DFT results

Compound, Symmetry, System, Functional, Remark, Result, measured
Fe3Sn, P6_3/mmc, +1% uniaxial strain along [1-100], AM05, -, magnetization M 1.66 μB/atom, "Fe3Sn (P63/mmc): net moment = 1.7 μB/atom (at 2 K, by SQUID magnetometry, on a single crystal)"
GeS2, I-42d, -1.5% uniaxial strain along [001], HLE17, -, calculated minimum direct band gap 3.157 eV, -
Cs2KTiF6, Fm-3m, -, SCAN, -, magnetization M 0.10 μB/atom, -
CoCr2TiSe6, R3, -, PET-OMat-S (machine-learned potential), -, lowest optical phonon frequency at Γ (imaginary shown as negative) 86.89 cm^-1, -
C16Co3CrNO14, P21/m, at 4 GPa, r²SCAN+rVV10, -, maximum first-shell bond length around cobalt 1.874 angstrom; volumetric strain -15.88 %, -
Sc2Ni4AlSi3, P-4m2, +1.12% shear strain between [110] and [001], DFT-r2SCAN, -, average nearest-neighbour interatomic distance 2.378 angstrom; minimum distance from Si to its nearest neighbors 2.199 angstrom; maximum first-shell bond length around silicon 2.332 angstrom, -
Au2CuAgIn4Te8, Amm2, +1% biaxial strain in the (001) plane, DFT-r2SCAN, -, maximum first-shell bond length around silver 2.767 angstrom; perpendicular strain ε⊥ along the (001) normal -1.356 %, -
Li2HgSnS2Se2, Fmm2, -, DFT-PBEsol, doubtful, mean high-frequency relative permittivity 6.809; static refractive index n(0) averaged over directions 2.609, -
SrPbTeO6, P312, -, DFT-r2SCAN, -, cell volume per atom 15.3 Å³ per atom, -
NaCl3, R-3m, +0.5% uniaxial strain along [1-100], DSH, -, calculated electronic band gap 5.37 eV, -
C4H4Cl2, P-1, -, r²SCAN+D3(BJ), doubtful, directional harmonic mean hole mass ⟨1/mh*⟩⁻¹ 3.648 m_e, -
TaNbN2, P-3m1, -, revTPSS, -, density of states within about 0.4 eV of the Fermi energy 0.267 states/eV per atom, -